tetragonal Cd$_4$GeSTe$_4$ (I4mm)
functional: r2SCAN meta-GGA
formation energy: -0.38 eV per atom

orthorhombic titanium silicide Ti$_5$Si (Cmmm)
functional: r2SCAN meta-GGA
formation energy: -0.29 eV per atom

Ir3Au (I4/mmm)
functional: RPA@r²SCAN
formation energy: 0.32 eV per atom

Pt2Rh3Al5 (P4/mmm)
functional: mBEEF
remark: doubtful: it includes the strain energy of another functional's geometry
formation energy: -1.22 eV per atom

rhombohedral Ge$_7$S$_3$SeTe$_3$ (R3m)
functional: r2SCAN meta-GGA
formation energy: -0.08 eV per atom

cubic BaZrO3 (Pm-3m)
functional: r2SCAN meta-GGA
formation energy: -3.65 eV per atom
measured: formation enthalpy -1779.5 kJ/mol (298 K)

tetragonal intermetallic Co$_3$Cu$_5$ (P4/mmm)
functional: r2SCAN meta-GGA
formation energy: 0.12 eV per atom

Ba2CaUO6 (Fm-3m)
functional: MACE-MPA-0 (machine-learned potential)
formation energy: -3.26 eV per atom
measured: Ba2CaUO6 (perovskite type): formation enthalpy -3295.8 kJ/mol, or -3.4159 eV/atom (298.15 K, solution calorimetry)

LiAl2B6 (P6/mmm)
functional: HSE06 hybrid DFT
formation energy: -0.15 eV per atom

rhombohedral radium tin chloride RaSnCl$_6$ (R$\bar{3}$)
functional: PET-MAD-S 1.6+D3(BJ) (machine-learned potential)
formation energy: -1.89 eV per atom

MnVRh10 (Imm2)
functional: SevenNet-0 (machine-learned potential)
remark: not the ground state
formation energy: -0.14 eV per atom

monoclinic HfO$_6$SbSr$_2$ (P2$_1$/c)
functional: SCAN
remark: doubtful: it includes the strain energy of another functional's geometry
formation energy: -2.93 eV per atom

orthorhombic Cu$_2$PbSeSnTe$_3$ (Ama2)
functional: HSE06 hybrid DFT
remark: doubtful: it includes the strain energy of another functional's geometry
formation energy: -0.27 eV per atom

triclinic AsGePSnZn (P1)
functional: DFT (PBEsol)
formation energy: -0.04 eV per atom

tetragonal intermetallic ScAuIn$_5$ (P4/mmm)
functional: r²SCAN+D3(BJ)-ATM
formation energy: -0.29 eV per atom

tetragonal beryllium manganese telluride BeMn$_3$Te$_4$ (P$\bar{4}$m2)
functional: SevenNet-0 (machine-learned potential)
remark: not the ground state
formation energy: -0.16 eV per atom

tetragonal calcium nickel silver antimonide Ca$_2$Ni$_4$AgSb$_3$ (P$\bar{4}$m2)
functional: DFT (PBEsol)
formation energy: -0.46 eV per atom

hexagonal AsHf$_6$P$_2$ (P$\bar{6}$2m)
functional: HSE06 hybrid DFT
formation energy: -0.91 eV per atom

cubic intermetallic FePd$_7$ (Fm$\bar{3}$m)
functional: HSE06 hybrid DFT
remark: doubtful: it includes the strain energy of another functional's geometry
formation energy: -0.20 eV per atom

tetragonal intermetallic HfTa$_3$Nb$_4$ (I4/mmm)
functional: GAM
remark: doubtful: it includes the strain energy of another functional's geometry
formation energy: 0.06 eV per atom

orthorhombic lead magnesium selenide PbMgSe$_2$ (Pmc2$_1$)
functional: PET-OMAD-S (machine-learned potential)
formation energy: -0.77 eV per atom

monoclinic ordered ZrSi$_{1.25}$Ge$_{0.75}$ (Cm)
functional: revTPSS
remark: doubtful: it includes the strain energy of another functional's geometry
formation energy: -0.77 eV per atom

monoclinic scandium tantalum iron germanide ScTaFeGe$_2$ (C2/m)
functional: AM05
remark: doubtful: it includes the strain energy of another functional's geometry
formation energy: -0.51 eV per atom

rhombohedral titanium indium nitride Ti$_2$InN (R3m)
functional: HSE06 hybrid DFT
remark: doubtful: it includes the strain energy of another functional's geometry
formation energy: -1.15 eV per atom

tetragonal intermetallic NbZn$_2$Co (P4/mmm)
functional: RPA@r²SCAN
remark: doubtful: it includes the strain energy of another functional's geometry
formation energy: 0.02 eV per atom

monoclinic BaCuSbTe$_3$ (P2$_1$/m)
functional: HSE06 hybrid DFT
formation energy: -0.77 eV per atom

tetragonal silver tin antimonide Ag$_3$Sn$_2$Sb (P4/mmm)
functional: r2SCAN meta-GGA
formation energy: 0.18 eV per atom

hexagonal intermetallic PdIn (P6/mmm)
functional: r2SCAN meta-GGA
formation energy: -0.56 eV per atom
measured: PdIn (Pm-3m): formation enthalpy -122.8 kJ/mol, or -0.6364 eV/atom (powder, 320 K, liquid-tin solution calorimetry)

triclinic C$_{12}$H$_{12}$Cl$_4$N$_2$Pd (P$\bar{1}$)
functional: DFT (PBEsol)
remark: doubtful: it includes the strain energy of another functional's geometry
formation energy: -0.20 eV per atom

tetragonal lanthanum tantalum germanide LaTa$_2$Ge$_2$ (I4/mmm)
functional: rMS-RPBEl
formation energy: -0.55 eV per atom

rhombohedral ordered Zr$_{0.8}$Ti$_{0.2}$N (R$\bar{3}$m)
functional: rMS-RPBEl
formation energy: -1.61 eV per atom

Zn4SSe2Te (Pmm2)
functional: DFT (PBEsol)
formation energy: -0.61 eV per atom